DFT (PBE) run on PdNiSn2 in No. 26, under uniaxial strain of -1.5% in the [010] direction finished: computed band-gap energy = 0.00 eV
DFT-LDA run on SnSi4Ge5 in No. 82, under uniaxial strain of +1.6% in the [001] direction finished: computed band-gap energy = 0.43 eV
DFT-LDA run on Cd2LaTaN4 in No. 119 finished: computed band-gap energy = 0.00 eV
hybrid DFT (HSE06) run on manganese telluride in No. 225, (111) biaxial strain, ε = +1.5% (remark: not the ground state) finished: computed band-gap energy = 0.00 eV [lab value: unstrained MnTe (NiAs type, P63/mmc): band gap = 1.3 eV]
hybrid DFT (HSE06) run on Tl2ClI in No. 38, under uniaxial strain of -1.5% in the [100] direction finished: computed band-gap energy = 2.22 eV
DFT (PBE) run on simple cubic Bi in Pm-3m finished: computed band-gap energy = 0.00 eV [lab value: Bi (phase not stated): band gap = 0.8 eV (monolayer, planar honeycomb bonded to SiC(0001), topologically nontrivial gap)]
HSE06@PBE run on Sn3PO4F3 in No. 146 finished: computed band-gap energy = 4.87 eV [lab value: band gap = 4.31 eV (powder, 295 K, diffuse reflectance)]
HSE06@PBE run on SnGe3Si2N8 in No. 6, (001) biaxial strain, ε = +2% finished: computed band-gap energy = 3.42 eV
hybrid DFT (HSE06) run on BaAl2TiO6 in No. 123, with the lattice vectors of BaAl2ZrO6 finished: computed band-gap energy = 1.26 eV
r2SCAN+D4 run on antifluorite K2Se in Fm-3m finished: computed band-gap energy = 2.56 eV
DFT (PBEsol) run on scandium niobate in No. 65, shear strain of +1.2% between the [100] and [001] directions finished: computed band-gap energy = 2.13 eV [lab value: unstrained ScNbO4 (monoclinic wolframite-type, P2/c): band gap = 4.8 eV (powder, UV-vis diffuse reflectance)]
mBJ run on GeSnS2 in No. 99 finished: computed band-gap energy = 0.61 eV
DFT (PBEsol) run on Nb2AlNi in No. 25, P = 8 GPa finished: computed band-gap energy = 0.00 eV
DFT (r2SCAN) run on AlB5N4P2 in No. 156 finished: computed band-gap energy = 0.90 eV
DFT (PBEsol) run on vanadium pentoxide in No. 8, with the lattice vectors of Ta2O5 finished: computed band-gap energy = 1.45 eV [lab value: unstrained V2O5 (orthorhombic layered (Pmmn)): optical gap = 2.3 eV (single crystal, 300 K, transmission EELS)]
DFT (PBEsol) run on TiSiC2 in R3m finished: computed band-gap energy = 1.23 eV
DFT (PBEsol) run on K2CoSe2 in Ibam, spins alternating (110) planes finished: computed band-gap energy = 0.00 eV
optB86b-vdW run on Rb4TiPtBr12 in No. 164 finished: computed band-gap energy = 1.27 eV
AM05 run on Na2Sn2O5 in No. 123 finished: computed band-gap energy = 0.00 eV
HSE06@PBE run on SnPtS4 in P2/m, +2% biaxial strain in the (100) plane, other dimensions held finished: computed band-gap energy = 1.23 eV
DFT (PBE) run on Ca4PSbO in No. 107, +1.6% (001) biaxial strain, out-of-plane dimension fixed finished: computed band-gap energy = 1.21 eV
HSE06@PBE run on Al3GaP4 in P-43m, +0.8% biaxial strain in the (111) plane finished: computed band-gap energy = 2.28 eV
DFT (r2SCAN) run on vanadium ditelluride, nanosheet, +2% in-plane biaxial strain finished: computed band-gap energy = 0.00 eV
HSEsol run on HfS3, sheet finished: computed band-gap energy = 1.85 eV